DFT results

Within r2SCAN-L, Au3SF2 (Immm) is found to have a volume of 17.3 Å³/atom.
Within r2SCAN meta-GGA, K2CdSiTe4 (I-42m) is found to have a volume of 33.7 Å³/atom.
Within DFT (PBEsol), Pb2ZnSn3S6 (C2/m) is found to have a volume of 23.3 Å³/atom.
Na2AlGaSe4 (I-4) was studied in DFT (PBEsol), where its volume equals 25.9 Å³/atom.
HfZrSn (P4/nmm) was studied in HSE06 hybrid DFT, where its volume equals 22.7 Å³/atom.
Within HSE06 hybrid DFT, YCu2Si2 (I4/mmm) is found to have a volume of 15.7 Å³/atom.
MgTl2O2 (R-3m) was studied in DFT-LDA, where its volume equals 15.8 Å³/atom.
zinc blende Si0.5Ge0.5 (under uniaxial strain of +2.4% in the [001] direction) was studied in MS2, where its volume equals 21.6 Å³/atom.
Within SevenNet-l3i5 (machine-learned potential), BaIr2Si2 (I4/mmm) is found to have a volume of 20.6 Å³/atom.
Within SevenNet-0+D3(BJ) (machine-learned potential), MgCdZn4Se2Te4 (C222) is found to have a volume of 28.0 Å³/atom.
Within SCAN, ScPt2Ga (P4/mmm) is found to have a volume of 15.9 Å³/atom.
Within Stillinger-Weber (force field), zinc telluride (ZnTe) (under uniaxial strain of -2.4% in the [110] direction) is found to have a volume of 28.2 Å³/atom. Experimentally, unstrained ZnTe (F-43m) has a volume of 28.22 Å³/atom (diffraction).
YBiV2O8 (I-4m2) was studied in r2SCAN meta-GGA, where its volume equals 13.9 Å³/atom.
Within DFT-LDA, ordered GeS0.5Te0.5 (Cm) (+0.5% biaxial strain parallel to (100)) is found to have a volume of 22.4 Å³/atom.
Within MACE-MPA-0 (machine-learned potential), SrCuYS3 (Cmcm) is found to have a volume of 21.9 Å³/atom.
Within DFT (PBEsol), Cs5K3S2Se2 (Cm) (+2.4% uniaxial strain along [100]) is found to have a volume of 41.9 Å³/atom.
Zr2Ti2PbSb (I4mm) was studied in DFT (PBEsol), where its volume equals 20.5 Å³/atom.
Within DFT-LDA, CaPdAlSi2 (I-4m2) is found to have a volume of 16.8 Å³/atom.
ordered Hf2In0.5Ga0.5O (P-6m2) was studied in HSE06 hybrid DFT, where its volume equals 16.0 Å³/atom.
Within HSE06 hybrid DFT, Sc4BiSb3Te4 (I4mm) is found to have a volume of 27.2 Å³/atom.
Within r2SCAN+SOC, TiTa4 (R-3m) (-1.2% biaxial strain parallel to (0001)) is found to have a volume of 17.6 Å³/atom.
Cd4ZnSeTe4 (I-4m2) was studied in HISS, where its volume equals 32.1 Å³/atom.
beryllium selenide (BeSe) (P42/mnm) was studied in r2SCAN meta-GGA, where its volume equals 18.1 Å³/atom.
Within rev-vdW-DF2, Ti2RhPtPb2 (P-6m2) is found to have a volume of 18.1 Å³/atom.
KRbAu2 (P4/mmm) was studied in DFT-LDA, where its volume equals 28.2 Å³/atom.
tetragonal lead titanate (P4mm) was studied in HSE06 hybrid DFT, where its volume equals 13.6 Å³/atom. In the lab, it shows a volume of 12.66 Å³/atom (90 K, diffraction).
Cd3Zn3Se2Te4 (Cm) was studied in Stillinger-Weber (force field), where its volume equals 29.0 Å³/atom.
ordered Zn0.5Hg0.5S (P3m1) was studied in PBE0, where its volume equals 22.8 Å³/atom.
Cs2NaIrCl6 (Fm-3m) (under uniaxial strain of +1.6% in the [110] direction) was studied in PET-OMAD-S (machine-learned potential), where its volume equals 26.7 Å³/atom.
lead zirconate (PbZrO3) (R-3c) was studied in DFT-LDA, where its volume equals 13.7 Å³/atom. Experiment gives PbZrO3 (Pbam) a volume of 14.25 Å³/atom (300 K, diffraction).
Within r2SCAN meta-GGA, RbCu3SSe (P3m1) is found to have a volume of 26.1 Å³/atom.
K2ThPbSeS3 (Pm) was studied in r2SCANh+SOC, where its volume equals 29.4 Å³/atom.